Computed values

Sb8Te9 (space group R-3m) was studied in PBE+D3(BJ), where its length of lattice vector a equals 4.286 Å, its cell length c equals 100.4 Å, its mass density equals 6.623 g/cm³, its average nearest-neighbour interatomic distance equals 3.021 Å, its d_min(Te–first shell) equals 3.003 Å and its longest Te bond length in the first coordination shell equals 3.160 Å. Experiment gives it a = 4.274, c = 102.69 Å (293 K, diffraction).